According to DFT-PBEsol, tetragonal Eu2Au10AlGa (space group P-4m2) (in the Ca2Au10AlGa lattice) has a net spin moment of 1.0 Bohr magnetons per atom.
At the hybrid DFT (HSE06) level, trigonal Ti2N2Te (space group P-3m1) shows an E_f of -1.3 eV per atom.
At the HSE06+D3 level, triclinic C23H25NO4 (space group P-1) (at p = 2 GPa) shows a longest center-to-vertex distance in the N coordination polyhedron of 1.027 Å and a dilatation ΔV/V of -11.40 %.
According to BEEF-vdW, rhombohedral Cd3ZnSe4 (space group R3m) has a volume per atom of 29 Å^3/atom.
According to evGW@r2SCAN, rhombohedral HgPbF6 (space group R-3) (in the HgRhF6 lattice) has a calculated band-gap energy of 4.7 eV.
According to WC, tetragonal Li4ZrS4 (space group I-42m) has a volume per atom of 22 Å^3/atom.
According to vdW-DF, tetragonal Hf4Pd2AgAu5 (space group I4mm) (ordering with I4mm symmetry, 10% of pairs unlike) has a calculated band-gap energy of 0.0 eV.
At the AK13 level, rhombohedral CrGaB2O6 (space group R-3) (uniaxial [0001] strain of +0.75%) shows a net spin moment of 0.3 Bohr magnetons per atom.
At the DFT (r2SCAN) level, orthorhombic Ga5N2P2As (space group Imm2) shows an electron band mass of 0.11 m_0.
At the hybrid DFT (HSE06) level, hexagonal La2Pt8NiPd (space group P6/mmm) ((10-10) in-plane biaxial strain of -1%) shows a calculated band-gap energy of 0.0 eV.
According to DFT (r2SCAN), BaTiS3 (space group P4mm) has an E_f of -1.9 eV per atom.
According to hybrid DFT (HSE06), stannite copper cadmium tin sulfide (space group I-42m) (uniaxial [110] strain of -0.5%) has a lattice constant a of 5.603 Å, a cell parameter along the c axis of 10.95 Å, a density ρ of 4.700 g/cm^3, a mean NN distance of 2.376 Å, a shortest Sn nearest-neighbour distance of 2.415 Å and a longest center-to-vertex distance in the Sn coordination polyhedron of 2.416 Å. In experiments on unstrained Cu2CdSnS4 (tetragonal, I-42m), a = 5.586 Å and the density is 4.77 g/cm³ (calculated from X-ray cell).
At the r2SCAN0 level, stannite copper cadmium germanium selenide (space group I-42m) shows a calculated direct band gap of 1.671 eV. Experiment gives it a band gap of 1.2 eV (tetragonal stannite, single crystal, 300 K, optical absorption).
According to optPBE-vdW, CaMgTl2Al (space group I-4m2) has a volume per atom of 26 Å^3/atom.
At the HLE16 level, cubic SrMnIn3 (space group Pm-3m) (uniaxial [001] strain of +1%) shows a net spin moment of 0.0 Bohr magnetons per atom.
According to DFT (r2SCAN), trigonal In3Ag2Co2Sb3 (space group P3m1) (at p = 2 GPa) has a lattice constant a of 4.173 Å, a cell parameter along the c axis of 13.77 Å, a density ρ of 8.346 g/cm^3, a mean NN distance of 2.651 Å, a shortest Ag nearest-neighbour distance of 2.657 Å and a longest center-to-vertex distance in the Ag coordination polyhedron of 3.305 Å.
At the DFT (r2SCAN) level, Zn2PAs3 (space group Cmc21) (remark: doubtful) shows an E_f of -0.1 eV per atom.
At the TASK level, Ti3VAl2N2 (space group P-3m1) (P-3m1 order with 0% unlike pairs) shows an electronic DOS in a window of about ±0.4 eV centered on the Fermi energy of 0.424 states/eV per atom.
According to DFT (r2SCAN), NbV3O10 (space group P1) has a volume per atom of 13 Å^3/atom.
According to DFT-PBEsol, tetragonal Fe5CoNi2 (space group I4/mmm) ((001) in-plane biaxial strain of +1%) has a lattice constant a of 3.474 Å, a cell parameter along the c axis of 14.60 Å, a density ρ of 8.588 g/cm^3, a mean NN distance of 2.457 Å, a shortest Ni nearest-neighbour distance of 2.457 Å and a longest center-to-vertex distance in the Ni coordination polyhedron of 2.482 Å.
At the hybrid DFT (HSE06) level, wurtzite zinc telluride ((10-10) in-plane biaxial strain of -1.6%) shows a calculated direct band gap of 2.250 eV, a reciprocal of the direction-averaged inverse hole effective mass of 0.308 m_0, an E_strained − E_unstrained of 4.579 meV/atom and a mean in-plane stress (negative in compression) of -1.543 GPa. In the lab, ZnTe (P63mc) shows a band gap of 2.3 eV (nanostructure, micro-photoluminescence of single nanowires at room temperature). In the lab, unstrained ZnTe (zincblende, F-43m) shows a hole mass of 0.68 m_e (300 K).
At the DFT-PBEsol level, cubic SrIn3 (space group Pm-3m) shows a volume per atom of 27 Å^3/atom.
At the PBEsol+DMFT level, tetragonal YMnCuP2 (space group I-4m2) (remark: not the ground state) shows a highest long-lived on-site d-electron moment in the paramagnetic (PM) phase of 1.786 Bohr magnetons and a largest unscreened (instantaneous) d-shell local moment of 2.434 Bohr magnetons.
At the DSH level, triclinic C10H8ClP3 (space group P-1) shows a calculated direct band gap of 3.830 eV.